Calculated properties

Compound & Space group & System & Functional & Remark & Result & experiment \\
\hline
MnCo$_{2}$Al$_{3}$ & P4/mmm & - & SevenNet-l3i5 (machine-learned potential) & - & lowest optical phonon at the zone centre (negative if imaginary) 137.2 cm⁻¹ & - \\
As$_{2}$O$_{3}$ & R3m & uniaxial strain ∥ [1$\bar{1}$00]: -3% & HSE06+D3 & - & calculated band gap 4.70 eV & unstrained As2O3 (phase not stated): band gap = 4.0 eV \\
Co2NiIr2Al5 & P-1 & C2/m order & PBEsol+DMFT & - & largest lasting moment of a d shell in the paramagnet 0.353 μB; largest instantaneous moment of a d shell 1.362 μB; mass enhancement of the quasiparticles 1.468 & - \\
Cs$_{3}$SeO$_{4}$F & I4/mcm & - & SevenNet-0 (machine-learned potential) & - & lowest optical phonon at the zone centre (negative if imaginary) 28.20 cm⁻¹ & - \\
Sn$_{3}$Ge$_{3}$Se$_{5}$Te & P4mm & biaxial ε$_{∥}$ = +0.8%, (001) plane & HSE06 & - & volume 26.4 Å³ per atom & - \\
D019 Fe$_{3}$Ge & - & uniaxial strain ∥ [0001]: +1.2% & r2SCAN & - & density of states within about 0.2 eV of the Fermi level 0.539 states/eV per atom; spin polarisation near the Fermi level -25.20 %; largest spin moment on one atom 2.642 μB; energy relative to the unstrained cell 1.427 meV/atom; uniaxial stress, positive in tension 3.040 GPa & unstrained Fe3Ge (hexagonal kagome, Mn3Sn type, P63/mmc): ordered moment = 2 μB (for Fe) \\
Cs$_{2}$MnF$_{5}$ & P4/mmm & biaxial ε$_{∥}$ = +1%, (001) plane & B1WC & not the ground state & largest spin moment on one atom 3.728 μB & - \\
ReMo$_{3}$S$_{7}$Se & P3m1 & - & rVV10 & without LO-TO splitting & highest zone-center phonon frequency 437 cm⁻¹ & - \\
Ca$_{2}$IrGaO$_{6}$ & C2/m & biaxial ε$_{∥}$ = +0.75%, (010) plane & r2SCAN & - & longest distance from Ir to its first shell of neighbours 1.994 Å; strain normal to the (010) plane -0.718 % & - \\
CsRbMgCrH$_{6}$ & P3m1 & moments aligned ferromagnetically & PBEsol & - & net magnetic moment 0.20 μB per atom & - \\
cubic GeTe & Fm-3m & at 2 GPa & r²SCAN+SOC & - & volume 25.7 Å³ per atom & GeTe (Fm-3m) at ambient pressure: volume = 27.16 Å³/atom (diffraction) \\
Tl$_{2}$SCl$_{4}$Br$_{2}$ & I4/mmm & - & HSE06 & - & volume 28.7 Å³ per atom & - \\